Sc3Cu(010) slab (Immm, No. 71), thickness t = 4.8 Å by HISS => theoretical band gap 0.00 eV
SrCa3Al4O10 (P1) by DFT (PBEsol) (remark: doubtful: the cell and its end members may not have kept one structure) => energy of mixing from Ca2Al2O5 and Sr2Al2O5 in the Ima2 structure 3.260 meV/atom
Ni6Pd2Sn3Sb (Pmm2, No. 25) by DFT (PBEsol) => energy of formation -0.19 eV per atom
MgIn2As2 (P6_3/mmc, No. 194) by DFT (PBEsol) => volume 24.5 Å³ per atom
BaSiSe3 (C2/m), As substituting for Se (3-fold site), 4.17% As by PBEsol+SOC => net spin moment of the cell 1.001 μB, largest spin moment on one atom 0.292 μB, largest orbital moment on one atom, in size 0.010 μB
Ti2Ta2Zn(001) slab (Fmmm, No. 69), thickness t = 11.0 Å by DFT (PBEsol) => work function 4.97 eV
SrMg2Zn2 (I4/mmm) by HSE06 hybrid DFT (remark: doubtful: it includes the strain energy of another functional's geometry) => energy of formation -0.15 eV per atom
Ga8As5Sb3 (Pmm2, No. 25), neutral arsenic vacancy defect (site 3 of 4), 32-atom simulation cell, with respect to the elemental phases by PET-OMat-S (machine-learned potential) (remark: doubtful) => defect formation energy 2.86 eV
KFeAs (P4/nmm, No. 129) by DFT (PBEsol) => bulk modulus 15 GPa
SnSiO4 (Cmmm, No. 65) by r2SCAN meta-GGA => volume 9.9 Å³ per atom
YScPd4Sn2 (R-3m, No. 166), indium atom occupying a tin lattice site, 1/8 substitution by DFT (PBEsol) => substitution energy 0.22 eV
RbLuO2 (P6_3/mmc, No. 194), neutral lithium in an interstitial position, supercell size: 32 atoms by HSE06 hybrid DFT => theoretical widest gap near the Fermi level 4.909 eV, theoretical gap between filled and empty levels 0.000 eV
AuCuIn4 (P4/mmm, No. 123) by DFT (PBEsol) => density of states within about 0.2 eV of the Fermi level 0.337 states/eV per atom, shear modulus (Hill average) 27.72 GPa, Young's modulus (Hill average) 73.44 GPa, elastic constant C11 105.4 GPa, elastic constant C12 54.43 GPa, elastic constant C13 52.13 GPa
Sr4Au3Bi (I4/mmm, No. 139) by r2SCAN meta-GGA => density of states within about 0.4 eV of the Fermi level 0.462 states/eV per atom
CuBS2 (I-42d, No. 122), selenium atom occupying a copper lattice site, 1/8 substitution by HSE06 hybrid DFT => theoretical widest gap near the Fermi level 1.074 eV, theoretical gap between filled and empty levels 0.798 eV, net spin moment of the cell 1 μB, largest spin moment on one atom 0.378 μB [experiment: undoped CuBS2 (I-42d): band gap 3.61 eV (powder, UV-Vis diffuse reflectance)]
MnCuPt8Pd6 (Cmmm, No. 65) by PET-OMat-S (machine-learned potential) => volume 15.1 Å³ per atom